Calculated properties

formula, space group, case, experiment, functional, result
rhombohedral KBH4, R3m, -, -, r2SCAN, "largest coupling of a longitudinal thickness vibration 10.8 %; largest longitudinal piezoelectric stress coefficient 0.26 C/m²; largest transverse coefficient e31,f of a clamped film 0.25 C/m²; largest harvesting figure e31,f²/ε 1.7 GPa; hydrostatic piezoelectric coefficient 3.0 pC/N; least principal strain coefficient in a field along the polar axis -14.1 pC/N"
orthorhombic Sr2BiTaO6, Cmc2_1, -, -, r2SCAN, volume 17.3 Å³/atom
cubic SrH2, Fm-3m, "temperature: 300, carriers: holes, doping: 19", -, AMSET in r2SCAN, mobility of holes at 300 K by AMSET 1257 cm²/(V s); Seebeck coefficient with 10¹⁹ holes per cm³ at 300 K by AMSET 181 μV/K; peak power factor with holes at 300 K by AMSET 9.9 μW/(cm K²)
rhombohedral Tl3CS3Cl, R3m, -, -, r2SCAN+rVV10, density 6.27 g/cm³; energy above competing phases 104 meV/atom; cohesive energy 3.53 eV/atom
tetragonal Pt3CuAl8, I4/mmm, -, -, LDA, volume 16.4 Å³/atom
tetragonal KAlAs2, P4_2/mnm, -, -, r2SCAN+rVV10, net magnetic moment 0.00 μB/atom
tetragonal SrIrSi3, I4mm, -, -, r2SCAN, formation energy -0.65 eV/atom
Ba2TiSnO6, R-3m, -, -, r2SCAN, density 6.65 g/cm³; energy above competing phases 6 meV/atom; cohesive energy 5.84 eV/atom
rhombohedral AgVO3, R3c, -, -, HSE06, theoretical least direct gap 2.84 eV
tetragonal Li2MgPH, P4/mbm, -, -, LDA, depth of absorption at 30.4 nm by TDDFT 511.6 nm; depth of absorption at 58.4 nm by TDDFT 58.9 nm; reflectance at 30.4 nm by TDDFT 0.04 %; reflectance at 58.4 nm by TDDFT 3.0 %; depth of absorption at 30.4 nm over that at 58.4 nm 8.7
rhombohedral Ca3Y5As4, R-3m, -, -, PBEsol, density 4.01 g/cm³; states at Fermi level 0.56 per eV per atom
orthorhombic KSm2Sb3Se8, Pnma, -, -, "r2SCAN, of the electrons alone", birefringence 1.070; refractive index 3.637
orthorhombic CaZnGa, Imm2, -, -, PBEsol, density 4.82 g/cm³; states at Fermi level 0.36 per eV per atom
Ba2PtCuP2, Pmm2, -, -, PBEsol, density 7.20 g/cm³; states at Fermi level 0.20 per eV per atom
AlB2-type TiB2, P6/mmm, -, "resistivity 6.6 μΩ cm (single crystal, 298 K, four-point ac impedance)", r2SCAN, phonon-limited resistivity at 300 K 6.7 μΩ cm
hexagonal LuAgPb, P6_3mc, -, -, r2SCAN, density 11.35 g/cm³; energy above competing phases -38 meV/atom; cohesive energy 3.72 eV/atom; states at Fermi level 0.14 per eV per atom